Calculated properties

Formula	Symmetry	Case	Method	Remark	Result	observed
Ga$_{26}$BiN$_{27}$	Fm-3m	-	r2SCAN, harmonic	-	r2SCAN wavenumber of the lowest Γ-point optical phonon (negative when imaginary) 101 cm-1; highest Γ-point phonon frequency without LO-TO splitting (r2SCAN) 690 cm-1; softest cell-doubling zone-boundary phonon in r2SCAN (imaginary frequencies given as negative) 77 cm-1; r2SCAN most negative phonon frequency (0 if no imaginary modes) 0 cm-1; r²SCAN maximum phonon frequency ω$_{max}$ 700 cm-1; phonon DOS centroid (r2SCAN) 320 cm-1	-
Pr4Mg3Ru2	P2/m	-	r²SCAN	4f moments left out; the magnetic order is undecided	net spin moment 0.05 Bohr magnetons per atom	-
Ga$_{4}$CaSrO$_{8}$	Imm2	-	HSE	-	volume 13.6 Å³/atom	-
Li2SrMg10	Fmmm	(113) surface	r²SCAN	-	E$_{vac}$ − E$_{F}$ 3.33 eV	-
GaCd$_{2}$CuTe$_{4}$	I-4	-	HSE	-	calculated band gap 1.26 eV	-
Al$_{3}$Ca$_{2}$Si	P6/mmm	-	r²SCAN	-	ΔH$_{f}$ -0.35 eV per atom	-
Al$_{5}$Cu$_{2}$Y	Immm	(001) slab, slab: large	RPBE	-	E$_{ads}$(Cl) from RPBE -1.91 eV	-
AlNiZr	P-62m	-	r2SCAN+rVV10	-	surface energy for the energetically favored orientation and termination 2.27 J m⁻²; work function of the most stable termination of the lowest-energy surface 3.80 eV	-
SnAg$_{3}$Li$_{3}$	P6$_{3}$/m	(21-30) slab	r2SCAN+rVV10	-	E$_{vac}$ − E$_{F}$ 3.44 eV	-
Bi$_{2}$Pb$_{4}$S$_{7}$	R-3m	-	r2SCAN+rVV10	-	net spin moment 0.00 Bohr magnetons per atom	-
Er4PdTe3	Cmmm	-	r2SCAN+rVV10	-	modulus of elasticity in shear 33 GPa; Young modulus 84 GPa	-
SrPd2Zn3	P6/mmm	-	r²SCAN	-	D$_{calc}$ 7.50 g/cm3; energy above the convex hull of competing phases -16 meV per atom; cohesive energy 2.96 eV per atom; density of states at the Fermi level 0.42 per eV per atom	-
tetragonal tantalum metal	P4$_{2}$/mnm	-	r²SCAN	-	net spin moment 0.00 Bohr magnetons per atom	-
WNa$_{3}$N$_{3}$	Cc	-	HSE	-	calculated band gap 2.85 eV	-
MgZnO2	Pmc21	-	HSE06 with spin-orbit coupling where it matters, at 300 K	-	n-type DOS effective mass m$_{d}$* at the HSE06 level 0.32 m_e	-
HfK$_{4}$Te$_{4}$	P4$_{2}$/nmc	face: (0 0 1)	r2SCAN+rVV10	-	{001} Wulff area fraction 2.4 %	-
Pd$_{3}$LiSi$_{2}$	P2$_{1}$/m	(102) slab	r²SCAN	perhaps lowered by a distortion	surface energy 1.00 J m⁻²	-
Mo7Cr	R-3m	(11-20) surface	r²SCAN	-	surface energy 2.93 J m⁻²	-
InOs$_{35}$Tb$_{18}$Si$_{36}$	C2	-	r²SCAN	-	ΔH$_{f}$ -0.77 eV per atom	-
SnGe$_{3}$O$_{8}$	Immm	-	HSE06 with spin-orbit coupling where it matters, over all directions	-	average electron effective mass 0.26 m_e	-
ZnCd$_{5}$O$_{6}$	C2/m	(131) slab	r²SCAN	-	ionization energy 4.99 eV	-
RhOsSc$_{2}$	Fm-3m	-	r²SCAN	-	modulus of elasticity in shear 75 GPa; Young modulus 195 GPa	-
Sn$_{2}$GaTa$_{5}$	I4/mcm	-	GGA-PBEsol	-	ΔH$_{f}$ -0.15 eV per atom	-
garnet-type Nd$_{3}$Li$_{3}$Te$_{2}$O$_{12}$	-	(100) slab	r²SCAN	may be polar	surface energy 1.55 J m⁻²	-
olivine-type MnCaGeO$_{4}$	-	-	HSE	-	calculated direct band gap 3.47 eV; D$_{calc}$ 4.07 g/cm3; energy above the convex hull of competing phases -22 meV per atom	-
GaK$_{3}$Se$_{3}$	P2$_{1}$/c	-	r²SCAN	-	volume 31.4 Å³/atom	-
CoTi	Pm-3m	-	GGA-PBEsol	-	bulk modulus 180 GPa	bulk modulus 154 GPa
AlTi$_{4}$N$_{2}$	Cmcm	-	r²SCAN	-	net spin moment 0.00 Bohr magnetons per atom	-
Ta11OsSi24	C2	(13-1) surface	r²SCAN	-	surface energy 2.17 J m⁻²	-
GaAg$_{12}$Mg$_{7}$	R3m	(11-20) slab	r²SCAN	-	DFT-r2SCAN H$_{2}$O adsorption energy -0.75 eV; DFT-r2SCAN NH$_{3}$ adsorption energy -0.98 eV; r2SCAN adsorption energy difference (H$_{2}$O minus NH$_{3}$) 0.231 eV	-
Gd4C2Cl5	Immm	(015) surface	r²SCAN	-	surface energy 0.33 J m⁻²	-
V3C	Cmcm	(010) surface	RPBE	-	E$_{ads}$(O) from RPBE -2.61 eV	-